Calculated properties

Task: estimate the hybrid DFT (HSE06) result for CaCr2S4 (space group P2/m) (collinear up-up-down state).
Answer: computed band-gap energy 2.05 eV

Q: What does hybrid DFT (HSE06) give for Pd4In (space group Imma) (in the Au4In lattice)?
A: The computed band-gap energy is 0.00 eV.

Task: estimate the WC result for ZrCo2Sb2 (space group P-3m1) (under 1.5 GPa pressure).
Answer: computed band-gap energy 0.00 eV

Q: What does DFT (r2SCAN) give for Y4PtNi3 (space group I4/mmm)?
A: The computed band-gap energy is 0.00 eV.

Task: estimate the r2SCAN+rVV10 result for HfZrSiO6 (space group I4mm).
Answer: computed band-gap energy 1.06 eV

Task: estimate the WC result for KIrS2 (space group P-3m1).
Answer: computed band-gap energy 1.19 eV

Task: estimate the hybrid DFT (HSE06) result for TiVO4 (space group Pmc21).
Answer: computed band-gap energy 2.64 eV

Task: estimate the PBEsol+DMFT result for ScBi3Ru2O9 (space group C2/m).
Answer: computed band-gap energy 0.00 eV

Q: What does hybrid DFT (HSE06) give for UBi2O6 (space group P-3m1) (+1% biaxial strain in the (0001) plane)?
A: The computed band-gap energy is 2.71 eV.

Q: What does hybrid DFT (HSE06) give for Cd2LaPt (space group Cmcm)?
A: The computed band-gap energy is 0.00 eV.

Q: What does TASK give for Mg3SnSe2Te2 (space group R3m)?
A: The computed band-gap energy is 1.55 eV.

Q: What does GW (G0W0 from PBE) give for hexagonal dilithium peroxide (space group P6_3/mmc)?
A: The computed band-gap energy is 5.31 eV.
As measured, LiO (P63/mmc) has an optical gap of 3.0 eV (powder, 295 K, UV/Vis diffuse reflectance).